DFT results

At the MACE-MPA-0 (machine-learned potential) level, BaInSnH (P3m1) shows a volume of 27 Å³ per atom.
According to DFT (r2SCAN), MoMnCo$_{6}$ (Amm2) (remark: doubtful: the cells may be in different spin or electronic states, so their differences needn't come from the stated change) has a volume of 11 Å³ per atom.
At the DFT (PBEsol) level, CsCd$_{4}$P$_{2}$Bi (C2/m) shows a volume of 28 Å³ per atom.
According to PET-MAD-S 1.6+D3(BJ) (machine-learned potential), Ag$_{2}$HgGeSSe$_{3}$ (Cm) has a volume of 25 Å³ per atom.
According to PET-OMAD-S (machine-learned potential), La$_{2}$PdGe$_{2}$ (C2/m) has a volume of 24 Å³ per atom.
According to hybrid DFT (HSE06), Sr$_{4}$Pd$_{4}$Au$_{4}$As$_{4}$BiSb$_{3}$ (I4mm) has a volume of 23 Å³ per atom.
At the PET-MAD-S 1.6 (machine-learned potential) level, V5Re6Si (Cmmm) shows a volume of 14 Å³ per atom.
At the DFT (r2SCAN) level, TiIr$_{3}$ (P6$_{3}$/mmc) shows a volume of 14 Å³ per atom. Experimentally, TiIr3 (Pm-3m) has a volume of 14.36 Å³/atom (diffraction).
According to DFT (r2SCAN), Sr2Zn3As2O2 (I4/mmm) has a volume of 18 Å³ per atom.
At the r²SCAN-L level, body-centered tetragonal Ga shows a volume of 18 Å³ per atom. In the lab, Ga (Cmcm) shows a volume of 18.63 Å³/atom (220 K, diffraction).
According to HISS, CaGaBSnO$_{6}$ (R3) has a volume of 12 Å³ per atom.
At the r²SCAN+D3(BJ)-ATM level, CuCd$_{2}$GaS$_{4}$ (Cm) shows a volume of 22 Å³ per atom.
At the PET-OMAD-S+D3(BJ) (machine-learned potential) level, InGa$_{3}$Te$_{2}$S$_{2}$ (Cm) shows a volume of 25 Å³ per atom.
According to MACE-MPA-0 (machine-learned potential), SrLaNiO$_{4}$ (I4mm) has a volume of 13 Å³ per atom.
At the DFT (PBEsol) level, LaY$_{3}$Ni$_{14}$ (R3m) shows a volume of 14 Å³ per atom.
According to DFT (r2SCAN), La$_{2}$Ni$_{4}$AsPN$_{2}$ (Amm2) has a volume of 14 Å³ per atom.